GaBP<sub>2</sub> (space group P-4m2), Pmm2 ordering, 33% unlike pairs
functional: GGA-PBE
energy relative to the P-4m2 order: 0.000 meV/atom

Si<sub>5</sub>Ge<sub>7</sub>P<sub>16</sub> (space group P1)
functional: revPBE
remark: doubtful: it includes the strain energy of another functional's geometry
formation energy: 0.11 eV per atom

SnMg<sub>4</sub>SiO<sub>8</sub> (space group P3m1), uniaxial strain ε = +1% along [0001]
functional: GGA-PBEsol
lattice constant a: 6.008 Å
lattice constant c: 5.075 Å
density: 3.893 g/cm³
mean distance to the nearest neighbour: 1.866 Å
shortest distance from Si to its first shell of neighbours: 1.659 Å
longest distance from Si to its first shell of neighbours: 1.666 Å

trirutile-type lithium hexafluorotitanate
functional: PET-MAD-S 1.6 (machine-learned potential)
volume: 10.5 Å³ per atom
measured: volume 10.64 Å³/atom (diffraction)

Mg<sub>2</sub>PBr, free-standing 2D crystal
functional: LAK
lowest optical phonon at the zone centre (negative if imaginary): 58.76 cm⁻¹

In2YAlN4 (space group P1)
functional: r2SCAN meta-GGA
electron effective mass: 0.19 electron masses

Mo<sub>2</sub>SSe<sub>3</sub> (space group P3m1)
functional: PBE+D3(BJ)
density: 6.703 g/cm³
mean distance to the nearest neighbour: 2.485 Å
lattice constant a: 3.242 Å
lattice constant c: 12.54 Å
mean distance from the Mo site to its 6 nearest neighbours: 2.495 Å

TiVI6 (space group P-31m), -0.5% uniaxial strain along [0001]
functional: LDA (VWN)
density of states within about 0.2 eV of the Fermi level: 0.763 states/eV per atom
spin polarisation near the Fermi level: 66.74 %
largest spin moment on one atom: 2.034 μB